Calculated properties

HSE06 run on monoclinic Cu2GeTe3 (space group Cc, #9) finished: volume per atom = 27.1 Å^3/atom
PBE run on orthorhombic CoRe (space group Pmma, #51) finished: volume per atom = 12.5 Å^3/atom
PBE run on orthorhombic NaKRb2O2 (space group Ibam, #72) finished: heat of formation = -0.98 eV/atom
r²SCAN+rVV10 run on ZnCoO2 (space group P3m1) finished: heat of formation = -1.38 eV/atom
PBE run on MoIr3 (space group P63/mmc) finished: shear modulus = 192 GPa, E-modulus = 485 GPa
HSE06 run on tetragonal AlKTe2 (space group I4/mcm, #140) finished: calculated minimum direct energy gap = 2.57 eV
r²SCAN+rVV10 run on trigonal Re2VO8 (space group P-3m1, #164) finished: largest local moment = 1.75 Bohr magnetons, saturation magnetization = 0.00 T, energy advantage of parallel spin alignment over the best alternative arrangement = -82 meV per magnetic atom
r²SCAN+rVV10 run on monoclinic GdBaCl5 (space group C2/c, #15) (remark: the magnetic order is undecided) finished: net magnetic moment μ = 1.00 μB per atom
r2SCAN run on Ti2Nb2Ga (space group I4/mmm) finished: volume per atom = 17.1 Å^3/atom
r²SCAN+U run on orthorhombic MoFeTeO6 (space group P21212, #18) finished: volume per atom = 13.4 Å^3/atom
r2SCAN run on cubic Sc4H7 (space group P-43m, #215) finished: heat of formation = -0.70 eV/atom
r2SCAN run on orthorhombic MnReSi (space group Pnma, #62) finished: volume per atom = 13.8 Å^3/atom
r2SCAN run on EuGa2Al2 (space group I4/mmm) finished: net magnetic moment μ = 1.41 μB per atom; vs measured: saturation moment per atom 1.4 μB (tetragonal ordered BaAl4-type, Al on 4d and Ga on 4e, single crystal, 1.8 K, magnetisation isotherms up to 7 T)
r²SCAN+rVV10 run on tetragonal BiZn4CsAs2 (space group P4/mmm, #123) finished: volume per atom = 24.7 Å^3/atom
a search for the first decomposition (r²SCAN+U), in part estimated by learned potentials run on tetragonal MnCs3O4 (space group I-42m, #121) (remark: the crystal is unstable) finished: decomposition energy per O2 released = 4.64 eV per molecule
r²SCAN+rVV10 run on rhombohedral Mg2PI (space group R-3m, #166) finished: net magnetic moment μ = 0.00 μB per atom
PBE run on rhombohedral Bi2HgNa4 (space group R-3m, #166) finished: net magnetic moment μ = 0.00 μB per atom
HSEsol run on monoclinic BeCsAs (space group C2/m, #12) finished: volume per atom = 28.1 Å^3/atom
a fit to the RPA's screening (on r²SCAN's bands) run on LuBi2O4I (space group P4/mmm) finished: inverse screening length = 1.32 Å⁻¹
r2SCAN run on tetragonal Fe2ThSi2 (space group I4/mmm, #139), spin-unpolarized finished: volume per atom = 15.6 Å^3/atom
r2SCAN run on orthorhombic FeVSi (space group Pnma, #62) finished: largest local moment = 2.28 Bohr magnetons, saturation magnetization = 0.00 T, absolute spin polarisation at the Fermi level = 0.0 %, energy advantage of parallel spin alignment over the best alternative arrangement = -34 meV per magnetic atom
r2SCAN run on hexagonal NbBa3Sb5 (space group P63/mcm, #193) finished: calculated density = 6.22 g/cm³, formation energy ΔEcp relative to the most competing phases = 94 meV per atom, E_coh = 3.66 eV/atom, Fermi-level density of states = 0.87 per eV per atom
r2SCAN run on cubic Co2FeMn (space group F-43m, #216) finished: net magnetic moment μ = 2.41 μB per atom
r²SCAN+U run on tetragonal Y2VO8P (space group I-4m2, #119) finished: bulk modulus B0 = 142 GPa